compound & symmetry & system & experiment & functional & V/N [Å³/atom] \\
\hline
Sc$_4$CN$_3$ & Pm$\bar{3}$m, no. 221 & - & - & DFT-PBE & 11.8 \\
In$_2$PAs & P3m1, no. 156 & - & - & GFN1-xTB (tight binding) & 27.2 \\
Co$_2$AgPd & P2/m, no. 10 & +0.5% uniaxial strain along [001] & - & EAM (force field) & 13.7 \\
Nb$_3$MoRu$_4$ & Pmmm, no. 47 & at 20 GPa & - & DFT-r2SCAN & 14.5 \\
Pd$_2$Pb$_3$ & P$\bar{3}$m1, no. 164 & - & - & PET-MAD-S 1.6 (machine-learned potential) & 24.0 \\
fcc Rh & - & - & volume = 13.75 Å³/atom (diffraction) & SCAN & 13.5 \\
RbKCa$_2$F$_6$ & Fm$\bar{3}$m, no. 225 & +3% uniaxial strain along [001] & - & DFT-PBE & 18.6 \\
fluorite-type NiSi$_2$ & - & at 8 GPa & NiSi2 (Fm-3m) at ambient pressure: volume = 13.17 Å³/atom (diffraction) & GFN1-xTB (tight binding) & 14.0 \\
TaTi$_2$VSi$_4$ & Pmmm, no. 47 & - & - & DFT-PBE & 14.6 \\
NaPbSi & P6$_3$/mmc, no. 194 & - & - & DFT-PBEsol & 22.8 \\
Sn$_5$Ge$_7$ & P3, no. 143 & - & - & GFN1-xTB (tight binding) & 27.4 \\
alpha-quartz SiO$_2$ & P3$_2$21, no. 154 & - & volume = 12.56 Å³/atom (diffraction) & DFT-r2SCAN & 12.6 \\
WN & P63mc & - & WN (P-6m2): volume = 10.23 Å³/atom (diffraction) & PET-OMAD-S (machine-learned potential) & 11.5 \\
alpha-CsPbI$_3$ & Pm$\bar{3}$m, no. 221 & - & CsPbI3 (Pnma): volume = 47.46 Å³/atom (295 K, diffraction) & MACE-MPA-0 (machine-learned potential) & 52.7 \\
Ga$_2$NAs & Cm, no. 8 & +1% biaxial strain in the (001) plane & - & DFT-r2SCAN & 16.7 \\
CdSnO$_2$ & P4mm, no. 99 & at 2 GPa & - & PBEsol+D3 & 15.3 \\
PbAl2S4 & Cccm & +1% biaxial strain in the (001) plane & - & PET-OMat-S (machine-learned potential) & 24.1 \\
Cu3Au-type TiPt$_3$ & - & - & volume = 14.80 Å³/atom (diffraction) & DFT-r2SCAN & 15.1 \\
PbTeO$_3$ & P2$_1$/m, no. 11 & - & PbTeO3 (C2/c): volume = 17.46 Å³/atom (295 K, diffraction) & SevenNet-l3i5 (machine-learned potential) & 18.4 \\
wurtzite GaP & P63mc & +1.2% uniaxial strain along [11-20] & unstrained GaP (F-43m): volume = 20.24 Å³/atom (diffraction) & GFN1-xTB (tight binding) & 22.7 \\
Cu$_2$NiSn & Amm2, no. 38 & +2% biaxial strain in the (001) plane & unstrained Cu2NiSn (Fm-3m): volume = 13.26 Å³/atom (diffraction) & DFT-PBEsol & 13.5 \\
SrCdHf$_2$O$_6$ & Fm$\bar{3}$m, no. 225 & - & - & DFT-PBEsol & 13.5 \\
Sn$_4$Hf$_3$GeN$_8$ & Pm, no. 6 & +1% biaxial strain in the (100) plane & - & DFT (LDA) & 15.7 \\
K$_2$W$_3$O$_9$ & P$\bar{3}$m1, no. 164 & -1.5% uniaxial strain along [11-20] & - & MACE-MPA-0 (machine-learned potential) & 13.4 \\